DFT results

Formula & Space group & Case & Method & Remark & Result & measured \\
\hline
ThPbI$_6$ & P$\bar{3}$1c & - & DFT (PBEsol) & - & mean electronic relative permittivity 5.799; long-wavelength refractive index (mean over directions) 2.408 & - \\
NbCr$_2$Se$_6$ & - & neutral Vac$_{\mathrm{Se}}$ defect (next to 2 Cr and 1 Nb) in a sheet, 27-atom supercell & WC & - & density of states within about 0.4 eV of the Fermi level 0.498 states/eV per atom; spin polarisation near the Fermi level 21.34 %; largest spin moment on one atom 2.477 μB & - \\
La$_2$NTe & P4/nmm & - & DFT (r2SCAN) & - & formation energy -1.76 eV/atom & - \\
SrReO$_3$ & C2/m & (100) slab, t$_{film}$ = 12.3 Å & DFT (LDA) & - & computed smallest direct gap 0.538 eV & - \\
MgHf$_3$Pd$_4$ & P4/mmm & neutral Vac$_{\mathrm{Pd}}$ defect, 32-atom supercell & MGGAC & - & density of states within about 0.4 eV of the Fermi level 0.819 states/eV per atom & - \\
Cs$_5$Nb$_2$S$_4$Br$_9$ & Immm & neutral Nb$_{\mathrm{i}}$ defect, 40-atom supercell, referenced to the pure elements & MACE-MPA-0 (machine-learned potential) & - & formation energy -0.30 eV & - \\
CsAu$_2$P & Cmcm & (010) slab, t$_{film}$ = 14.4 Å & GAM & - & ionization potential 3.11 eV & - \\
Sc$_4$IrCu$_2$In & R$\bar{3}$m & (11$\bar{2}$0) slab, t$_{film}$ = 9.3 Å & DFT (PBEsol) & - & surface energy 1.35 J/m2 & - \\
Bi & P63/mmc & - & DFT (PBEsol) & - & volume 43.2 Å³/atom & Bi (R-3m): volume = 35.38 Å³/atom (diffraction) \\
Mn2TiS4 & Cm & (010) surface, 4.8 Å film & hybrid DFT (HSE06) & doubtful & ionization potential 5.72 eV & - \\
ordered PbSe$_{0.75}$Te$_{0.25}$ & I4/mmm & neutral Vac$_{\mathrm{Se}}$ defect (site 2 of 2), 32-atom supercell, referenced to the pure elements & PET-MAD-S 1.6 (machine-learned potential) & - & formation energy 2.90 eV & - \\
LaRuRhAs2 & I-4m2 & neutral Ru interstitial, 25-atom cell & hybrid DFT (HSE06) & - & density of states within about 0.4 eV of the Fermi level 0.377 states/eV per atom & - \\
CaIrIn4 & Pmma & (001) surface, 7.4 Å film & hybrid DFT (HSE06) & - & computed band gap 0.00 eV & - \\
Sr$_4$N$_2$HBr & R$\bar{3}$m & S$_{\mathrm{N}}$ defect, 1 of 8 replaced & DFT (r2SCAN) & - & lattice constant a 3.925 Å; lattice constant c 40.91 Å; mean distance from the doped site to its 6 nearest neighbours 2.830 Å; change in volume per atom 2.708 % & - \\
TiMoWO$_9$ & P4mm & - & HISS & - & computed band gap 0.00 eV & - \\
rutile IrO$_2$ & - & Ti$_{\mathrm{Ir}}$ defect, 1 of 8 replaced & optB88-vdW & doubtful: it includes the strain energy of another functional's geometry & substitution energy -6.59 eV & - \\
Y$_2$RhPd & P4/mmm & neutral Vac$_{\mathrm{Pd}}$ defect, 32-atom supercell, referenced to the pure elements & PET-OMAD-S (machine-learned potential) & - & formation energy 1.82 eV & - \\
Ga3AlP4 & P3m1 & neutral Ga-on-P antisite (site 3 of 8), 48-atom cell & DFT (r2SCAN) & doubtful & computed widest gap near the Fermi level 0.776 eV & - \\
monoclinic Pb3SSeTe(010) surface & P21/m & 8.7 Å film & hybrid DFT (HSE06) & - & computed band gap 1.71 eV & - \\
Y3CuGa2Al3 & P31m & neutral Y-on-Ga antisite, 27-atom cell, from the pure elements & r²SCAN+SOC & doubtful: it includes the strain energy of another functional's geometry & formation energy 3.90 eV & - \\
HfNb$_2$C$_3$ & P$\bar{3}$m1 & (10$\bar{1}$0) slab, t$_{film}$ = 8.3 Å & DFT (PBEsol) & - & work function 4.27 eV & - \\
Ga$_6$Al$_2$N$_5$As$_3$ & P1 & neutral As$_{\mathrm{i}}$ defect, 32-atom supercell, referenced to the pure elements & hybrid DFT (HSE06) & doubtful: it includes the strain energy of another functional's geometry & formation energy 3.21 eV & - \\
K$_2$Ag$_2$TiSe$_4$ & C222 & Ba$_{\mathrm{K}}$ defect, 1 of 8 replaced & hybrid DFT (HSE06) & - & lattice constant a 6.163 Å; lattice constant b 13.55 Å; lattice constant c 6.127 Å; mean distance from the doped site to its 18 nearest neighbours 3.913 Å; change in volume per atom -0.854 % & - \\
NbMoSi & Pnma & (001) slab, t$_{film}$ = 4.0 Å & hybrid DFT (HSE06) & - & density of states within about 0.2 eV of the Fermi level 0.700 states/eV per atom & - \\
TiCu$_2$ & P6/mmm & (10$\bar{1}$0) slab, t$_{film}$ = 7.3 Å & hybrid DFT (HSE06) & - & density of states within about 0.2 eV of the Fermi level 0.777 states/eV per atom & - \\
TiPtAl$_2$ & P4/mmm & - & DFT (r2SCAN) & doubtful: the average over energy may be far from the value at the Fermi level itself, and can even change the other way & density of states within about 0.4 eV of the Fermi level 0.404 states/eV per atom & - \\
Ba$_3$EuH$_4$Cl$_4$ & I4mm & - & PET-OMat-S (machine-learned potential) & - & transverse speed of sound in a polycrystal 2.027 km/s; elastic Debye temperature 237.1 K & - \\
BaSrSb$_2$O$_7$ & Amm2 & - & AM05 & - & computed band gap 0.00 eV & - \\
Cd4ZnS4Te & I-4m2 & - & PET-OMat-S (machine-learned potential) & - & elastic constant C44 24.05 GPa; Poisson's ratio (Hill average) 0.342; longitudinal speed of sound in a polycrystal 3.947 km/s; transverse speed of sound in a polycrystal 1.934 km/s; elastic Debye temperature 216.5 K & - \\
PdSnSe$_4$ & C2/m & neutral Vac$_{\mathrm{Sn}}$ defect, 36-atom supercell, referenced to the pure elements & rVV10 & - & formation energy 2.78 eV & - \\
In$_2$Ga$_2$NSb$_3$ & C2 & C$_{\mathrm{N}}$ defect, 1 of 4 replaced & DFT (PBEsol) & - & substitution energy 1.75 eV & - \\
HfTi$_2$C & Cmmm & (100) slab, t$_{film}$ = 11.4 Å & DFT (LDA) & - & density of states within about 0.2 eV of the Fermi level 1.069 states/eV per atom & - \\